First-principles data

Formula & Symmetry & System & Functional & Remark & Result & experiment \\
\hline
GeV₄C₄Sn & P3m1, No. 156 & - & MACE-MPA-0 (machine-learned potential) & - & lowest q = 0 optical phonon frequency ν_opt (minus sign if imaginary) 51.97 1/cm & - \\
LiNbO3-type magnesium metastannate & - & -3% uniaxial strain parallel to [0001] & DFT-LDA & - & calculated energy gap 2.4 eV & MgSnO3 (phase not stated): optical gap = 3.38 eV (film, direct allowed, spray-deposited from 1:1 Mg:Sn solution, annealed at 500 C, Tauc plot) \\
CrI2 & P21 & - & TPSS & - & effective mass of electrons 0.97 m0 & - \\
TiSi2O6 & C2 & - & MS2 & doubtful: it includes the strain energy of another functional's geometry & formation energy per atom -2.9 eV atom⁻¹ & - \\
cesium rubidium lead iodide CsRbPb₂I₆ & P4/mmm, No. 123 & - & DFT (PBE) & - & effective mass of electrons 0.16 m0 & - \\
Ti-Ta-Nb-Al compound TiTa₂NbAl₁₂ & Pmmm, No. 47 & - & DFT (PBE) & - & formation energy per atom -0.4 eV atom⁻¹ & - \\
indium scandium gallium oxide In₂ScGaO₆ & P6̄m2, No. 187 & - & DFT (PBEsol) & - & bulk modulus 175 GPa & - \\
WV3O8 & C2/m & - & BLYP & doubtful: it includes the strain energy of another functional's geometry & formation energy per atom -2.4 eV atom⁻¹ & - \\
Ni-Zn compound NiZn₄ & Im3̄m, No. 229 & - & DFT (PBEsol) & without LO-TO splitting & maximum zone-center phonon frequency (no LO-TO splitting) 317 1/cm & - \\
ZrSSe & - & 2D sheet & DFT-LDA & - & calculated direct band gap 0.657 eV & - \\
Al₃Ga₃N₄As₂ & Pmm2, No. 25 & - & DFT-LDA & - & mean density of states in a window of roughly ±0.4 eV centred on EF 0.120 states/eV per atom & - \\
ScN (scandium nitride) & P6₃mc, No. 186 & constrained to the GaN lattice & PBE0 & - & calculated energy gap 4.8 eV & unstrained ScN (Fm-3m): band gap = 0.9 eV \\
hafnium titanium niobium nitride HfTiNb₂N₄ & P2/m, No. 10 & - & DFT (PBEsol) & - & average volume per atom 10 A^3/atom & - \\
NbC & P-6m2 & - & DFT (PBE) & - & C13 133.4 GPa; C33 682.7 GPa; C44 39.42 GPa & - \\
indium gallium aluminum nitride In₂GaAlN₄ & P3m1, No. 156 & - & DFT (PBEsol) & - & calculated direct band gap 0.411 eV & - \\
B20 manganese monosilicide & - & (001) plane strained biaxially by -0.75% & r2SCAN meta-GGA & - & net magnetization 0.9 Bohr magnetons per atom & unstrained MnSi (P213): saturation moment per atom = 0.2 μB (magnetization measurement) \\
CuPt-ordered Ga₂PAs & - & - & GW (G0W0@PBE) & - & calculated direct band gap 1.552 eV & GaP0.5As0.5 (alloy, F-43m): smallest direct gap = 2.04 eV (polycrystal, 1e+17 carriers per cm³, 300 K, electroreflectance) \\
Ge₃Zn₅O₈ & Pm, No. 6 & - & HSE06@PBE & - & calculated direct band gap 3.004 eV & - \\
In₂TeS & Fmmm, No. 69 & +0.8% uniaxial strain parallel to [001] & r2SCAN meta-GGA & - & longest S–X distance (X = first-shell neighbor) 2.506 Å; mean lateral strain ε_lat -0.164 % & - \\
Li₂Rb₂TeSe₃ & P3m1, No. 156 & at 0.5 GPa & DFT (PBE) & - & lattice constant a 5.030 Å; lattice parameter c 11.62 Å; crystal density 3.583 g/cm^3; mean nearest-neighbor separation 2.894 Å & - \\
YZr2Ni3Al3 & Cm & - & DFT (PBE) & - & mean density of states in a window of roughly ±0.4 eV centred on EF 0.598 states/eV per atom; E − E(Amm2 ordering) -4.960 meV atom⁻¹ & - \\
Ac-Zn-Sn compound Ac₂ZnSn & Fm3̄m, No. 225 & (001) plane strained biaxially by -0.5% & rSCAN & - & calculated energy gap 0.0 eV & - \\
2H-silicon carbide & - & -2.25% uniaxial strain parallel to [112̄0] & PET-OMat-S (machine-learned potential) & - & average volume per atom 10 A^3/atom & unstrained SiC (P63mc): volume = 10.34 Å³/atom (diffraction) \\
indium gallium oxide InGaO₃ & P6₃/mmc, No. 194 & - & PET-MAD-S 1.6 (machine-learned potential) & - & bulk modulus 192 GPa & - \\
orthorhombic TiLa₂O₅ & - & (001) plane strained biaxially by +1% & DFT (PBEsol) & - & average volume per atom 15 A^3/atom & unstrained TiLa2O5 (Pnma): volume = 15.32 Å³/atom (diffraction) \\
Li₂CO₃ (lithium carbonate) & C2/m, No. 12 & - & RPBE & - & effective mass of electrons 2.04 m0 & - \\
PtSnS₂Se₂ & Pm, No. 6 & - & PBE+D3(BJ) & - & VRH shear modulus G 28.31 GPa; aggregate Young's modulus Y (VRH) 70.22 GPa; polycrystalline Poisson's ratio ν (Hill average) 0.240 & - \\
LiBiTi2O6 & Pmm2 & +1.2% uniaxial strain along [100] & SevenNet-0 (machine-learned potential) & - & strain energy per atom 0.577 meV atom⁻¹; uniaxial tensile stress (negative in compression) 1.130 GPa & - \\
In2ClBr & - & sheet, +1% biaxial strain in its plane & r2SCAN meta-GGA & doubtful & electron affinity χ 2.5 eV & - \\
AlB3N4 & Pm & +2% uniaxial strain along [100], other dimensions held & GFN1-xTB (tight binding) & - & calculated direct band gap 0.779 eV & - \\
NbW₃GeSi₇ & Cm, No. 8 & - & DFT (PBEsol) & - & formation energy per atom -0.4 eV atom⁻¹ & - \\
Al₄Ga₃PAs₆ & Cm, No. 8 & (100) plane strained biaxially by -2% & DFT (PBE) & - & longest As–X distance (X = first-shell neighbor) 2.494 Å; (100) out-of-plane strain 1.085 % & - \\